DFT results

Within PBEsol, TaNbZnNi in P4mm is found to have a volume of 14.7 Å^3/atom.
Within PBEsol, orthorhombic Si2Ge3C in Imm2 is found to have a volume of 17.8 Å^3/atom.
Within r²SCANh, monoclinic Sr2HfZrO6 in Pm is found to have a volume of 18.5 Å^3/atom.
Within PET-OMat-S (machine-learned potential), hexagonal LaNi2Ga in P6_3/mmc is found to have a volume of 18.3 Å^3/atom.
tetragonal OsAgO4 in I-4 was studied in PBEsol (remark: doubtful), where its volume equals 19.5 Å^3/atom.
Within PBEsol, Hg4ZnS4Se in R3m is found to have a volume of 24.7 Å^3/atom.
Within HISS, tetragonal Cu2InAlS4 in I-42m is found to have a volume of 19.8 Å^3/atom.
Within GFN1-xTB (tight binding), orthorhombic ordered Sn0.4Si0.6 in Imm2 is found to have a volume of 26.0 Å^3/atom.
orthorhombic LaLuAg2Cu2Zn6 in Imm2 (-1.6% biaxial strain in the (010) plane) was studied in PBEsol, where its volume equals 16.5 Å^3/atom.
cubic ZrRuTe in F-43m (+0.8% uniaxial strain along [111]) was studied in HSE06, where its volume equals 20.4 Å^3/atom.
Al2Si2SO5 in Cm was studied in LAK, where its volume equals 11.8 Å^3/atom.
CdBe3SeTe3 in Amm2 was studied in PBEsol, where its volume equals 23.6 Å^3/atom.
Ta2AuAl in P4/mmm was studied in PET-OMat-S (machine-learned potential), where its volume equals 17.1 Å^3/atom.
Within r²SCAN+rVV10, NbGa3 in I4/mmm (-0.8% uniaxial strain along [001]) is found to have a volume of 15.5 Å^3/atom. Measurements on unstrained NbGa3 (I4/mmm) find a volume of 15.65 Å³/atom (293 K, diffraction).
monoclinic Pb4Te2Br3Cl in Cm was studied in LDA, where its volume equals 31.6 Å^3/atom.
monoclinic Sc4PAsBi2 in P2/m (at 1.5 GPa) was studied in PBEsol, where its volume equals 21.9 Å^3/atom.